Computed values

At the GGA-PBEsol level, MnSe2O6 in P21/c (+1.5% uniaxial strain along [001]) shows a hole mass (harmonic mean over directions) of 3.139 m_e, a largest spin moment on one atom of 2.674 μB, an energy relative to the unstrained cell of 0.339 meV/atom and a uniaxial stress, positive in tension of 0.669 GPa.
At the GLLB-SC level, Sc2AlN3 in C2/m (-4.5% uniaxial strain along [100]) shows a hole mass (harmonic mean over directions) of 0.482 m_e.
According to GGA-PBE, monoclinic YSc2GaN4 in C2/m has a hole mass (harmonic mean over directions) of 0.438 m_e.
According to DFT-LDA, alpha-GeS (-2% axial strain in the [001] direction) (remark: doubtful: the k-points may have missed a band edge, or a crossing of bands) has a hole mass (harmonic mean over directions) of 0.336 m_e. In the lab, unstrained GeS (orthorhombic layered, Pnma) shows a hole mass of 1.59 m_e (along b, 77 K, ARPES).
According to GGA-PBEsol, LiCSe2 in P21/c has a hole mass (harmonic mean over directions) of 0.823 m_e.
At the LAK level, LiAlH4 in I41/a (+2% uniaxial strain along [001]) shows a hole mass (harmonic mean over directions) of 2.981 m_e, an energy relative to the unstrained cell of 0.131 meV/atom and a uniaxial stress, positive in tension of 0.388 GPa.
According to GGA-PBEsol, tetragonal Ba2ZrPbO6 in I4/m (remark: doubtful) has a hole mass (harmonic mean over directions) of 2.669 m_e.
At the WC level, rhombohedral ScInO3 in R3c (in the ScBiO3 lattice) (remark: doubtful) shows a hole mass (harmonic mean over directions) of 0.935 m_e.
According to vdW-DF2, monoclinic CuSbCl4 in P2/m (remark: doubtful) has a hole mass (harmonic mean over directions) of 2.190 m_e.
According to DFT-LDA, monoclinic Mg3Al2N4 in C2/c (-1.2% axial strain in the [100] direction) (remark: doubtful) has a hole mass (harmonic mean over directions) of 0.831 m_e.
According to optB88-vdW, orthorhombic GeSi15 in Amm2 (biaxially strained by +1.5% in the (010) plane) has a hole mass (harmonic mean over directions) of 0.225 m_e.
According to PBE+D3(BJ), monoclinic Mo4S3Se4Te in Pm has a hole mass (harmonic mean over directions) of 0.932 m_e.
According to r2SCAN meta-GGA, trigonal Ca6P3Br2Cl in P31m (remark: doubtful) has a hole mass (harmonic mean over directions) of 1.256 m_e.
At the PBE+D3 level, rhombohedral Bi3SbTe6 in R3m (biaxially strained by -1.6% in the (0001) plane) (remark: doubtful: the gap is so narrow that the bands may be inverted) shows a hole mass (harmonic mean over directions) of 0.070 m_e.
At the GGA-PBEsol level, monoclinic HfZrO4 in Pc (+0.75% axial strain in the [001] direction) (remark: doubtful) shows a hole mass (harmonic mean over directions) of 2.507 m_e.
At the GGA-PBEsol level, rhombohedral BiAlO3 in R3c (+2.4% [0001] uniaxial strain, lateral dimensions fixed) (remark: doubtful) shows a hole mass (harmonic mean over directions) of 2.166 m_e.
According to GLLB-SC, trigonal Sc2Ge2S5 in P-3m1 has a hole mass (harmonic mean over directions) of 0.439 m_e.
At the DFT-LDA level, trigonal GdScO3 in P3m1 (remark: doubtful) shows a hole mass (harmonic mean over directions) of 1.023 m_e.
At the GGA-PBEsol level, a two-dimensional structure of As2Se3 (in the As2S3 lattice) shows a hole mass (harmonic mean over directions) of 0.406 m_e.
At the GGA-PBEsol level, CsCu2Br3 in Cmcm (-0.5% uniaxial strain along [010]) shows a hole mass (harmonic mean over directions) of 1.582 m_e, an energy relative to the unstrained cell of 0.034 meV/atom and a uniaxial stress, positive in tension of -0.051 GPa.
At the PBE+D3(BJ) level, tetragonal Li6Se2ClI in P4/mmm shows a hole mass (harmonic mean over directions) of 0.866 m_e.
At the r2SCAN meta-GGA level, orthorhombic ZrSiO4 in Cmmm (P = 3 GPa) shows a hole mass (harmonic mean over directions) of 1.670 m_e.
At the GGA-PBE level, Sr2HfTiO6 in I4/m (remark: doubtful) shows a hole mass (harmonic mean over directions) of 1.921 m_e.
At the r²SCAN+D3(BJ)-ATM level, MgZnO2 in P-3m1 (+1.2% uniaxial strain along [11-20]) shows a hole mass (harmonic mean over directions) of 1.329 m_e, an energy relative to the unstrained cell of 1.125 meV/atom and a uniaxial stress, positive in tension of 3.146 GPa.
At the r2SCAN meta-GGA level, rhombohedral Y2O3 in R-3c (biaxially strained by -2.4% in the (11-20) plane) (remark: doubtful) shows a hole mass (harmonic mean over directions) of 1.737 m_e.
At the rev-vdW-DF2 level, hexagonal Al2SeS in P-6m2 shows a hole mass (harmonic mean over directions) of 0.492 m_e, a shear modulus (Hill average) of 20.29 GPa, a Young's modulus (Hill average) of 50.48 GPa, an elastic constant C11 of 102.4 GPa and an elastic constant C12 of 26.97 GPa.
According to vdW-DF-cx, trigonal GeSc3SbS7 in P3m1 has a hole mass (harmonic mean over directions) of 1.644 m_e.
According to GGA-PBEsol, BaSrPb2O6 in Imm2 (remark: doubtful) has a hole mass (harmonic mean over directions) of 0.919 m_e.
At the r2SCAN meta-GGA level, InScN2 in Cm (remark: doubtful) shows a hole mass (harmonic mean over directions) of 0.698 m_e.
At the GGA-PBEsol level, a two-dimensional structure of SnGeHf2O6 shows a hole mass (harmonic mean over directions) of 1.389 m_e.
According to GFN1-xTB (tight binding), trigonal GeC4Si3 in P3m1 (P = 20 GPa) has a hole mass (harmonic mean over directions) of 0.978 m_e.
At the GGA-PBE level, trigonal LaScAl2O6 in P-3m1 (+1% biaxial strain parallel to (10-10), zero out-of-plane strain) shows a hole mass (harmonic mean over directions) of 1.764 m_e, an energy relative to the unstrained cell of 2.853 meV/atom and a mean in-plane stress, positive in tension of 3.665 GPa.